{"compound": "Hf3Pd4Si4", "space_group": "Immm, no. 71", "system": "on the lattice of Nb3Pd4Si4", "method": "HSE06", "computed E_gap [eV]": 0.00}
{"compound": "Cu2HgTiS4", "space_group": "I-42m", "system": "+2.25% uniaxial strain along [100]", "method": "HSE06", "computed E_gap [eV]": 1.26}
{"compound": "MoPbV2", "space_group": "Ama2, no. 40", "method": "r2SCAN", "remark": "doubtful: two programs disagree under PBEsol", "refractive index at 589 nm": 3.823, "extinction coefficient at 589 nm": 4.046, "extinction coefficient at 193 nm": 2.273}
{"compound": "AlGaMgSe3Te", "space_group": "P1, no. 1", "method": "HSE06", "Debye temperature ΘD from the average sound velocity [K]": 235.0}
{"compound": "MgS2Sc2Se2", "space_group": "C2, no. 5", "method": "PBEsol", "polycrystalline transverse sound velocity [km s⁻¹]": 1.590, "Debye temperature ΘD from the average sound velocity [K]": 178.1}
{"compound": "Nb3O8Sn", "space_group": "P2, no. 3", "method": "r2SCAN", "reflectance (589 nm) [%]": 24.51, "refractive index at 589 nm": 2.671, "extinction coefficient at 589 nm": 0.824, "refractive index at 193 nm": 1.833, "extinction coefficient at 193 nm": 1.635}
{"compound": "ordered Mg0.5Zn0.5Se", "space_group": "P3m1, no. 156", "method": "PBEsol", "static dielectric constant": 8.8}
{"compound": "Ag2AlF6Na", "space_group": "Fm-3m, no. 225", "system": "at 3 GPa", "method": "r2SCAN", "remark": "doubtful", "directionally averaged hole effective mass (harmonic mean) [mₑ]": 3.010}
{"compound": "Au3Cu2", "space_group": "P-3m1, no. 164", "system": "+2.4% uniaxial strain along [11-20]", "method": "PBEsol", "cell volume per atom [Å³ per atom]": 15.9}
{"compound": "MnFe", "space_group": "P-6m2", "system": "P-6m2 order with 64% unlike pairs", "method": "HSE06", "net magnetization [μB/atom]": 3.38}
{"compound": "pre-perovskite PTO", "system": "at 5 GPa", "method": "r2SCAN", "cell volume per atom [Å³ per atom]": 13.8, "observed": "PbTiO3 (I4/m) at ambient pressure: volume 14.65 Å³/atom (293 K, diffraction)"}
{"compound": "Bi2CuU", "space_group": "P4/nmm, no. 129", "method": "HISS", "remark": "not the ground state", "net magnetization [μB/atom]": 0.57}
{"compound": "ordered ZrS1.5Se0.5", "space_group": "Fmm2, no. 42", "method": "vdW-DF", "density of states within about 0.2 eV of the Fermi energy [states/eV per atom]": 0.416}
{"compound": "La4MoSbSe2", "space_group": "P2/m", "method": "SevenNet-l3i5 (machine-learned potential)", "ΔHf [eV/atom]": -1.00}
{"compound": "Pd4Si", "space_group": "P4/nmm", "method": "MACE-MPA-0 (machine-learned potential)", "polycrystalline shear modulus in the Voigt-Reuss-Hill approximation [GPa]": 55.62, "E_Hill [GPa]": 148.9, "stiffness matrix element C11 [GPa]": 212.7, "stiffness matrix element C12 [GPa]": 130.6, "stiffness matrix element C13 [GPa]": 115.3, "stiffness matrix element C33 [GPa]": 236.8, "observed": "Pd4Si (amorphous): shear modulus 35.5 GPa (293 K), Young's modulus 88 GPa"}
{"compound": "Ta2O5", "space_group": "C2/m", "system": "+4.5% shear strain between [001] and [010]", "method": "mBJ", "median energy of optical transitions [eV]": 9.443}
{"compound": "Ca2N2S", "space_group": "C2/c", "method": "SCAN", "density of states within about 0.2 eV of the Fermi energy [states/eV per atom]": 0.477}
{"compound": "Hg2SSe4Zn3", "space_group": "R3m, no. 160", "system": "on the lattice of Cd2Zn3SSe4", "method": "r2SCAN", "directionally averaged hole effective mass (harmonic mean) [mₑ]": 0.208}
{"compound": "PtSe4Ti", "space_group": "P-3m1, no. 164", "method": "r2SCAN+D3(BJ)", "ρ_calc [g/cm3]": 7.104, "mean nearest-neighbor separation [Å]": 2.533, "unit cell dimension a [Å]": 3.644, "lattice constant c [Å]": 22.71, "Se-site bond length averaged over the 3 nearest neighbours [Å]": 2.533}
{"compound": "Co2Si2W", "space_group": "I4/mmm, no. 139", "method": "PBEsol", "remark": "without LO-TO splitting", "highest Γ-point phonon frequency [cm^-1]": 585}
{"compound": "Na2Se3Si", "space_group": "Cmc21, no. 36", "system": "+1% biaxial strain in the (001) plane", "method": "BLYP", "computed direct band gap [eV]": 2.399}
{"compound": "Cd3HgSeTe3", "space_group": "P3m1, no. 156", "method": "Stillinger-Weber (force field)", "polycrystalline shear modulus in the Voigt-Reuss-Hill approximation [GPa]": 20.32, "E_Hill [GPa]": 53.01, "stiffness matrix element C11 [GPa]": 73.64, "stiffness matrix element C12 [GPa]": 32.36, "stiffness matrix element C13 [GPa]": 29.03, "stiffness matrix element C33 [GPa]": 77.58}
{"compound": "Fe8Pt6CoPd", "space_group": "P-1", "system": "at 5 GPa", "method": "r2SCAN", "longest Pt–neighbour distance in the first coordination sphere [Å]": 2.789, "volumetric change [%]": -2.267}
{"compound": "ZrGeSiN4", "space_group": "Imma", "system": "+1% biaxial strain in the (001) plane", "method": "PBEsol", "remark": "doubtful: the gap is so narrow that the bands may be inverted", "me* [mₑ]": 0.37}
{"compound": "Ag2F14Hf2Zn", "space_group": "C2/m, no. 12", "system": "at 5 GPa", "method": "r2SCAN", "ρ_calc [g/cm3]": 6.192, "mean nearest-neighbor separation [Å]": 2.007, "shortest F–neighbor distance in the first coordination shell [Å]": 1.978, "longest F–neighbour distance in the first coordination sphere [Å]": 2.094, "volumetric change [%]": -9.814}
{"compound": "InO3Sb", "space_group": "Cm, no. 8", "method": "r2SCAN+rVV10", "remark": "doubtful: it includes the strain energy of another functional's geometry", "ΔHf [eV/atom]": -1.64}
{"compound": "Au3Mo", "space_group": "R-3m, no. 166", "method": "LDA", "remark": "doubtful", "density of states within about 0.2 eV of the Fermi energy [states/eV per atom]": 0.694}
{"compound": "C4H9NO2Se", "space_group": "P-1", "system": "-1% uniaxial strain along [010]", "method": "LDA", "computed E_gap [eV]": 3.75}
{"compound": "LiNbPt2", "space_group": "P4/mmm, no. 123", "method": "HSE06", "remark": "doubtful: it includes the strain energy of another functional's geometry", "ΔHf [eV/atom]": -0.73}
{"compound": "BaO6PPd", "space_group": "P312, no. 149", "method": "PBEsol", "stiffness matrix element C44 [GPa]": 37.54, "VRH Poisson's ratio": 0.322, "longitudinal sound velocity vl (polycrystalline) [km s⁻¹]": 5.881, "polycrystalline transverse sound velocity [km s⁻¹]": 3.014, "Debye temperature ΘD from the average sound velocity [K]": 423.6}
{"compound": "C9H7As3", "space_group": "P-1, no. 2", "method": "HSE06+D3(BJ)", "remark": "doubtful", "me* [mₑ]": 1.38}
{"compound": "half-Heusler PbPtZr", "method": "vdW-DF3-opt2", "directionally averaged hole effective mass (harmonic mean) [mₑ]": 0.332, "polycrystalline shear modulus in the Voigt-Reuss-Hill approximation [GPa]": 54.66, "E_Hill [GPa]": 143.8, "stiffness matrix element C11 [GPa]": 193.3, "stiffness matrix element C12 [GPa]": 98.10}